Calculated properties

ScIrZn2 [Fm-3m] | DFT-r2SCAN | net spin moment 0.00 μ_B/atom
Ba3Mn2O8 [R-3m] | DFT-r2SCAN | mass density 5.34 g/cm3 | formation energy with respect to competing phases -63 meV atom⁻¹ | cohesive energy (E_coh) 5.28 eV per atom [experimental value: density 5.25 g/cm³]
RbAgPSe3 [C2/m] | DFT-HSE06 | calculated minimum direct energy gap 1.91 eV
o-P2O5 | DFT-r2SCAN | net spin moment 0.00 μ_B/atom
Tb2O3 [P6322] | DFT-r2SCAN (remark: 4f moments left out) | net spin moment 0.00 μ_B/atom
CsRbCaBr2Cl2 [Cmcm] | DFT-r2SCAN | mass density 3.17 g/cm3 | formation energy with respect to competing phases 4 meV atom⁻¹ | cohesive energy (E_coh) 3.61 eV per atom
LiReO4 [P31c] | r2SCAN+rVV10 | E_f -1.94 eV per atom [experimental value: LiReO4 (phase not stated): formation enthalpy -1060.4 kJ/mol (298.15 K)]
Zn3Mn5O12 [P1] | DFT-PBE | E_f -1.60 eV per atom
LiCr2O4 [P2/m] | DFT-r2SCAN | site magnetic moment (max.) 2.17 μ_B | volume magnetization μ_0M 0.94 T | magnitude of the spin polarization at the Fermi level 100 % | E(lowest non-FM order) − E(FM) 10 meV per magnetic atom
TiFe3 [Pm-3m] | DFT-r2SCAN | net spin moment 1.46 μ_B/atom
Cu2GaSe2I [Cmc21] | r2SCAN+rVV10 | calculated minimum direct energy gap 0.47 eV
Cs2PtCl6 [Fm-3m] | DFT-PBE | volume per atom 33.0 A^3/atom [experimental value: volume 29.41 Å³/atom (diffraction)]
LiMn2O4 [P2/m] | r2SCAN+U | calculated energy band gap 1.49 eV [experimental value: LiMn2O4 (Fd-3m): band gap 1.2 eV]
CeRuGe [P4/nmm] | DFT-r2SCAN | net spin moment 0.40 μ_B/atom
TiMoCl6 [P312] | r2SCAN+U+rVV10 | E_f -1.60 eV per atom
LaNi4Si [Cmmm] | DFT-r2SCAN | E_f -0.50 eV per atom